First-principles data

* CCaGa₂Ru₂ (P4/mmm, #123): r²SCAN shear modulus 94.4 GPa, Young's modulus 234 GPa, Poisson ratio 0.24, density 7.04 g/cm³, hydrostatic bulk modulus 144 GPa, universal anisotropy index 0.53
* BaGaPd₂Sn (P4/nmm, #129): r²SCAN shear modulus 25.5 GPa, Young's modulus 68.8 GPa, Poisson ratio 0.35, density 7.87 g/cm³, hydrostatic bulk modulus 76.0 GPa, universal anisotropy index 0.38
* Sr2Se3 (C2/c): r2SCAN+rVV10 shear modulus 20.9 GPa, Young's modulus 53.8 GPa, Poisson ratio 0.29, density 4.86 g/cm³, hydrostatic bulk modulus 41.6 GPa, universal anisotropy index 1.5
* Ag₅F₂S₄V (Amm2, #38): r²SCAN shear modulus 6.6 GPa, Young's modulus 19.2 GPa, Poisson ratio 0.45, density 5.49 g/cm³, hydrostatic bulk modulus 57.7 GPa, universal anisotropy index 4.8
* Sc4Pd5Al (P4/mmm): r²SCAN shear modulus 41.7 GPa, Young's modulus 113 GPa, Poisson ratio 0.35, density 7.15 g/cm³, hydrostatic bulk modulus 128 GPa, universal anisotropy index 0.19
* CuIr₂La₂Si₃ (Amm2, #38): r²SCAN shear modulus 81.9 GPa, Young's modulus 203 GPa, Poisson ratio 0.24, density 8.94 g/cm³, hydrostatic bulk modulus 130 GPa, universal anisotropy index 0.14
* Cs₂LiNbS₄ (P1̄, #2): r2SCAN+rVV10 shear modulus 9.3 GPa, Young's modulus 24.1 GPa, Poisson ratio 0.30, density 3.37 g/cm³, hydrostatic bulk modulus 19.7 GPa, universal anisotropy index 2.0
* AuCaCd (Pnma, #62): r²SCAN shear modulus 22.7 GPa, Young's modulus 60.5 GPa, Poisson ratio 0.33, density 8.22 g/cm³, hydrostatic bulk modulus 60.8 GPa, universal anisotropy index 0.60
* Sr₂CuO₃ (distrontium copper trioxide) (Immm, #71): r²SCAN shear modulus 60.7 GPa, Young's modulus 153 GPa, Poisson ratio 0.26, density 5.48 g/cm³, hydrostatic bulk modulus 106 GPa, universal anisotropy index 0.28
* Ag₄F₃S₂ (C2/c, #15): r²SCAN shear modulus 7.4 GPa, Young's modulus 21.3 GPa, Poisson ratio 0.45, density 6.38 g/cm³, hydrostatic bulk modulus 60.3 GPa, universal anisotropy index 5.7
* C₂FeMnSr (I4̄m2, #119): r²SCAN shear modulus 58.9 GPa, Young's modulus 146 GPa, Poisson ratio 0.24, density 5.46 g/cm³, hydrostatic bulk modulus 92.0 GPa, universal anisotropy index 2.1
* Zr4Ni2In5 (P2/m): r²SCAN shear modulus 56.7 GPa, Young's modulus 143 GPa, Poisson ratio 0.26, density 7.85 g/cm³, hydrostatic bulk modulus 101 GPa, universal anisotropy index 0.38
* Bi₃Ca₂Sn₂ (C2/m, #12): r2SCAN+rVV10 shear modulus 15.5 GPa, Young's modulus 41.0 GPa, Poisson ratio 0.32, density 6.94 g/cm³, hydrostatic bulk modulus 37.9 GPa, universal anisotropy index 0.99
* AgSc₂Si₃ (Fmmm, #69): r²SCAN shear modulus 52.2 GPa, Young's modulus 134 GPa, Poisson ratio 0.28, density 4.43 g/cm³, hydrostatic bulk modulus 95.2 GPa, universal anisotropy index 0.50
* BiGeSc₄Te₂ (P2/m, #10): r2SCAN+rVV10 shear modulus 43.8 GPa, Young's modulus 109 GPa, Poisson ratio 0.24, density 6.05 g/cm³, hydrostatic bulk modulus 70.5 GPa, universal anisotropy index 0.57
* Ruddlesden–Popper Al₂Dy₂O₇Sr: r²SCAN shear modulus 121 GPa, Young's modulus 299 GPa, Poisson ratio 0.24, density 7.25 g/cm³, hydrostatic bulk modulus 193 GPa, universal anisotropy index 0.21 [expt.: shear modulus 109 GPa (polycrystal, sound velocity), Poisson's ratio 0.257 (polycrystal, sound velocity), bulk modulus 188 GPa (polycrystal, sound velocity)]
* CrCo6Al5 (Cmmm): r²SCAN shear modulus 113 GPa, Young's modulus 281 GPa, Poisson ratio 0.25, density 6.55 g/cm³, hydrostatic bulk modulus 186 GPa, universal anisotropy index 0.98
* Au₂LaNi (Cmcm, #63): r²SCAN shear modulus 35.8 GPa, Young's modulus 97.0 GPa, Poisson ratio 0.35, density 12.5 g/cm³, hydrostatic bulk modulus 110 GPa, universal anisotropy index 0.31
* CGe₂V₂Y₂ (I4/mmm, #139): r²SCAN shear modulus 80.5 GPa, Young's modulus 194 GPa, Poisson ratio 0.20, density 5.90 g/cm³, hydrostatic bulk modulus 108 GPa, universal anisotropy index 0.29
* Co₂MoZn (P4/mmm, #123): r²SCAN shear modulus 82.5 GPa, Young's modulus 213 GPa, Poisson ratio 0.29, density 9.19 g/cm³, hydrostatic bulk modulus 169 GPa, universal anisotropy index 2.9
* Ag₂BaGeSSe₃ (P1, #1): r2SCAN+rVV10 shear modulus 16.8 GPa, Young's modulus 44.4 GPa, Poisson ratio 0.32, density 5.63 g/cm³, hydrostatic bulk modulus 38.4 GPa, universal anisotropy index 0.70
* AuPtY₂ (P2₁/m, #11): r²SCAN shear modulus 29.5 GPa, Young's modulus 80.6 GPa, Poisson ratio 0.37, density 10.3 g/cm³, hydrostatic bulk modulus 99.0 GPa, universal anisotropy index 0.59
* B₂CRh₂Th (I4/mmm, #139): r²SCAN shear modulus 71.9 GPa, Young's modulus 195 GPa, Poisson ratio 0.36, density 10.3 g/cm³, hydrostatic bulk modulus 230 GPa, universal anisotropy index 1.1
* AsCeNZn (R3̄m, #166): r²SCAN shear modulus 48.9 GPa, Young's modulus 125 GPa, Poisson ratio 0.28, density 6.72 g/cm³, hydrostatic bulk modulus 94.1 GPa, universal anisotropy index 0.10